Simulation summary

Task: estimate the LDA result for CoNi4Si10 (C2/m) (-2% uniaxial strain along [001]).
Answer: density of states within about 0.4 eV of the Fermi level 0.231 states/eV per atom

Q: What does HSE06 give for RhNi3Ag2 (Amm2)?
A: The density of states within about 0.2 eV of the Fermi level is 0.276 states/eV per atom, the spin polarisation near the Fermi level is -19.89 % and the largest spin moment on one atom is 1.006 μB.

Q: What does HSE06 give for CsBrF6 (R-3m) (+3% uniaxial strain along [0001]) (remark: doubtful)?
A: The hole mass (harmonic mean over directions) is 6.248 m_e.

Q: What does GGA-PBEsol give for Hf2Zr2CN3 (P3m1) (at 3 GPa)?
A: The density of states within about 0.2 eV of the Fermi level is 0.256 states/eV per atom.

Q: What does HSE06 give for MgHg2ZnTe4 (I-4)?
A: The formation energy is -0.54 eV per atom.

Task: estimate the rev-vdW-DF2 result for SnGeSSe (P2_1/m) (+2% biaxial strain in the (001) plane).
Answer: volume 25.0 Å³ per atom

Task: estimate the PBEsol+DMFT result for VAu7 (I4/mmm).
Answer: largest lasting moment of a d shell in the paramagnet 3.005 μB and largest instantaneous moment of a d shell 3.249 μB

Task: estimate the MACE-MPA-0 (machine-learned potential) result for MnSn (C2/m).
Answer: bulk modulus 63 GPa

Q: What does GGA-PBEsol give for UGe3 (Pm-3m)?
A: The density is 10.64 g/cm³, the mean distance to the nearest neighbour is 2.930 Å, the lattice constant a is 4.143 Å and the mean distance from the Ge site to its 12 nearest neighbours is 2.930 Å.
In the lab, UGe3 (Pm-3m) shows a density of 10.245 g/cm³ (Cu3Au type, X-ray) and a = 4.206 Å.

Q: What does evGW0@r2SCAN give for MgAg2GeTe4 (C2)?
A: The calculated band gap is 1.04 eV.

Q: What does r2SCAN-L give for VMnFeMg (F-43m) (remark: doubtful)?
A: The magnetic moment is 0.93 μB per atom.

Task: estimate the mBEEF result for HfZr2NbS8 (I4/mmm) (remark: doubtful: it includes the strain energy of another functional's geometry).
Answer: formation energy -1.12 eV per atom